Computed values

orthorhombic tridymite (SiO2) in C222_1, no. 20 | DFT-PBE | V/N: 16 Å³/atom; vs expt.: volume 15.08 Å³/atom (diffraction)